CrF2 in P21/c, +2.25% uniaxial strain along [100] | LAK | hole mass (harmonic mean over directions) 5.151 m_e | largest spin moment on one atom 3.745 μB [experimental value: unstrained CrF2 (distorted rutile, P21/c): ordered moment 3.96 μB (for Cr)]
SnSi$_{3}$O$_{8}$ in Immm, no. 71, ε$_{biax}$ = -3% in the (001) plane | GGA-PBEsol | hole mass (harmonic mean over directions) 1.394 m_e
HfTi$_{3}$O$_{8}$ (hafnium titanium oxide) in Cm, no. 8, -3.6% equibiaxial strain in (001), other strain components zero | GGA-PBEsol | hole mass (harmonic mean over directions) 2.586 m_e | mean in-plane stress, positive in tension -17.44 GPa
WSeTe in P-6m2, no. 187, ε$_{biax}$ = +1% in the (0001) plane | PBE+D3(BJ) (remark: doubtful) | hole mass (harmonic mean over directions) 0.573 m_e
WSe$_{2}$ (tungsten selenide), ultrathin sheet | WC | hole mass (harmonic mean over directions) 0.438 m_e
BaBeTe$_{2}$ (barium beryllium telluride) in P3m1, no. 156 | GGA-PBEsol | hole mass (harmonic mean over directions) 0.702 m_e
WS$_{2}$ (tungsten sulfide) in P6$_{3}$/mmc, no. 194, +0.75% strain applied along the [1-100] axis | PBE+D3(BJ) | hole mass (harmonic mean over directions) 0.622 m_e | energy relative to the unstrained cell 0.704 meV/atom | uniaxial stress, positive in tension 1.803 GPa [experimental value: WS2 (single layer, P63/mmc): hole mass 0.4 m_e (monolayer, film, 110 K, ARPES)]
Sr$_{2}$CaMoO$_{6}$ (strontium calcium molybdenum oxide) in Fm-3m, no. 225, at p = 1.5 GPa | GGA-PBE (remark: doubtful) | hole mass (harmonic mean over directions) 1.596 m_e
wurtzite HgS in P6$_{3}$mc, no. 186, using the CdS cell parameters | mBJ | hole mass (harmonic mean over directions) 0.248 m_e
ScBN$_{2}$ in R3, no. 146 | LDA | hole mass (harmonic mean over directions) 1.634 m_e
CdSnO3 in C2/m, -2.4% biaxial strain in the (100) plane | GGA-PBEsol (remark: doubtful) | hole mass (harmonic mean over directions) 0.944 m_e
SICl in R-3, no. 148 | r2SCAN+rVV10 | hole mass (harmonic mean over directions) 0.945 m_e